Simulation summary

orthorhombic Ga3Co2Ca (Cmcm) by r²SCAN -> dν/dP of the highest-wavenumber mode 5.9 cm-1/GPa, γ_i of the highest-frequency mode 1.81, minimum phonon Gruneisen parameter with a low-frequency cutoff of 50 cm-1 0.3, bulk modulus B 91 GPa
monoclinic Ni4GeSi3 (P21/m) by r²SCAN -> dν/dP of the highest-wavenumber mode 3.3 cm-1/GPa, γ_i of the highest-frequency mode 1.41, minimum phonon Gruneisen parameter with a low-frequency cutoff of 50 cm-1 1.3, bulk modulus B 171 GPa
monoclinic Gd2O3 by r²SCAN -> dν/dP of the highest-wavenumber mode 4.5 cm-1/GPa, γ_i of the highest-frequency mode 1.09, minimum phonon Gruneisen parameter with a low-frequency cutoff of 50 cm-1 -2.4, bulk modulus B 142 GPa [experiment: bulk modulus 114 GPa (powder, sonic resonance)]
SrCaSn2O6 (Pmn21) by r²SCAN -> dν/dP of the highest-wavenumber mode 6.7 cm-1/GPa, γ_i of the highest-frequency mode 1.49, minimum phonon Gruneisen parameter with a low-frequency cutoff of 50 cm-1 0.4, bulk modulus B 163 GPa
calcite-type NiCO3 by r²SCAN+U -> dν/dP of the highest-wavenumber mode 4.5 cm-1/GPa, γ_i of the highest-frequency mode 0.43, minimum phonon Gruneisen parameter with a low-frequency cutoff of 50 cm-1 -0.04, bulk modulus B 139 GPa [experiment: bulk modulus 131 GPa (calcite structure, powder, 300 K, high-pressure energy-dispersive XRD)]
orthorhombic WYB4 (Pbam) by r²SCAN -> dν/dP of the highest-wavenumber mode 5.5 cm-1/GPa, γ_i of the highest-frequency mode 1.44, minimum phonon Gruneisen parameter with a low-frequency cutoff of 50 cm-1 0.89, bulk modulus B 228 GPa
orthorhombic Cu2AgPS4 (Pmn21) by r²SCAN -> dν/dP of the highest-wavenumber mode 7.3 cm-1/GPa, γ_i of the highest-frequency mode 1.13, minimum phonon Gruneisen parameter with a low-frequency cutoff of 50 cm-1 -0.2, bulk modulus B 77 GPa
hexagonal Nb3Ba4O12 (P63mc) by r²SCAN -> dν/dP of the highest-wavenumber mode 3.0 cm-1/GPa, γ_i of the highest-frequency mode 0.35, minimum phonon Gruneisen parameter with a low-frequency cutoff of 50 cm-1 -1.11, bulk modulus B 98 GPa
tetragonal Bi2LaO4I (P4/mmm) by r²SCAN -> dν/dP of the highest-wavenumber mode 4.7 cm-1/GPa, γ_i of the highest-frequency mode 0.57, minimum phonon Gruneisen parameter with a low-frequency cutoff of 50 cm-1 0.37, bulk modulus B 60 GPa
stannite ZnCu2GeS4 by r²SCAN -> dν/dP of the highest-wavenumber mode 6.5 cm-1/GPa, γ_i of the highest-frequency mode 1.46, minimum phonon Gruneisen parameter with a low-frequency cutoff of 50 cm-1 -0.5, bulk modulus B 83 GPa
orthorhombic CoGe (Pnma) by r²SCAN -> dν/dP of the highest-wavenumber mode 3.3 cm-1/GPa, γ_i of the highest-frequency mode 1.59, minimum phonon Gruneisen parameter with a low-frequency cutoff of 50 cm-1 0.5, bulk modulus B 146 GPa
ε-In2S3 by r²SCAN -> dν/dP of the highest-wavenumber mode 7.4 cm-1/GPa, γ_i of the highest-frequency mode 1.79, minimum phonon Gruneisen parameter with a low-frequency cutoff of 50 cm-1 0.8, bulk modulus B 83 GPa [experiment: In2S3 (I41/amd): bulk modulus 57 GPa (powder, 300 K, synchrotron X-ray diffraction in a diamond anvil cell)]
tetragonal Ga4Ba (I4/mmm) by r²SCAN -> dν/dP of the highest-wavenumber mode 7.3 cm-1/GPa, γ_i of the highest-frequency mode 2.04, minimum phonon Gruneisen parameter with a low-frequency cutoff of 50 cm-1 -0.2, bulk modulus B 54 GPa
Ag2InGaS4 (I-4) by r²SCAN -> dν/dP of the highest-wavenumber mode 6.1 cm-1/GPa, γ_i of the highest-frequency mode 1.12, minimum phonon Gruneisen parameter with a low-frequency cutoff of 50 cm-1 0.3, bulk modulus B 63 GPa
delafossite GaCuO2 (R-3m) by r²SCAN -> dν/dP of the highest-wavenumber mode 5.1 cm-1/GPa, γ_i of the highest-frequency mode 1.18, minimum phonon Gruneisen parameter with a low-frequency cutoff of 50 cm-1 -0.1, bulk modulus B 167 GPa [experiment: bulk modulus 202 GPa (delafossite, powder)]
hexagonal TaS2 (P63/mmc) by r²SCAN+rVV10 -> dν/dP of the highest-wavenumber mode 5.7 cm-1/GPa, γ_i of the highest-frequency mode 0.42, minimum phonon Gruneisen parameter with a low-frequency cutoff of 50 cm-1 -0.04, bulk modulus B 29 GPa
hexagonal VLaGe3 (P63/mmc) by r²SCAN -> dν/dP of the highest-wavenumber mode 5.6 cm-1/GPa, γ_i of the highest-frequency mode 1.78, minimum phonon Gruneisen parameter with a low-frequency cutoff of 50 cm-1 0.8, bulk modulus B 88 GPa
orthorhombic SnAg2BaS4 (I222) by r²SCAN -> dν/dP of the highest-wavenumber mode 6.6 cm-1/GPa, γ_i of the highest-frequency mode 0.67, minimum phonon Gruneisen parameter with a low-frequency cutoff of 50 cm-1 -1.9, bulk modulus B 35 GPa
tetradymite-type Sb2Te2Se by r²SCAN+rVV10 -> dν/dP of the highest-wavenumber mode 2.1 cm-1/GPa, γ_i of the highest-frequency mode 0.33, minimum phonon Gruneisen parameter with a low-frequency cutoff of 50 cm-1 0.0, bulk modulus B 28 GPa [experiment: bulk modulus 44 GPa (powder, high-pressure X-ray diffraction)]
Dion–Jacobson layered perovskite Nb3Ba2CsO10 by r²SCAN -> dν/dP of the highest-wavenumber mode 5.7 cm-1/GPa, γ_i of the highest-frequency mode 0.49, minimum phonon Gruneisen parameter with a low-frequency cutoff of 50 cm-1 -0.02, bulk modulus B 83 GPa
tetragonal CoLaSi (P4/nmm) by r²SCAN+rVV10 -> dν/dP of the highest-wavenumber mode 3.4 cm-1/GPa, γ_i of the highest-frequency mode 0.48, minimum phonon Gruneisen parameter with a low-frequency cutoff of 50 cm-1 0.18, bulk modulus B 50 GPa
hexagonal Pd5Fe (P-62m) by r²SCAN -> dν/dP of the highest-wavenumber mode 3.1 cm-1/GPa, γ_i of the highest-frequency mode 2.55, minimum phonon Gruneisen parameter with a low-frequency cutoff of 50 cm-1 2.3, bulk modulus B 184 GPa
tetragonal Zn3MgSe4 (I-42m) by r²SCAN -> dν/dP of the highest-wavenumber mode 7.7 cm-1/GPa, γ_i of the highest-frequency mode 1.59, minimum phonon Gruneisen parameter with a low-frequency cutoff of 50 cm-1 -1.3, bulk modulus B 61 GPa
tetragonal NiHf2 (I4/mcm) by r²SCAN -> dν/dP of the highest-wavenumber mode 4.3 cm-1/GPa, γ_i of the highest-frequency mode 2.76, minimum phonon Gruneisen parameter with a low-frequency cutoff of 50 cm-1 0.7, bulk modulus B 137 GPa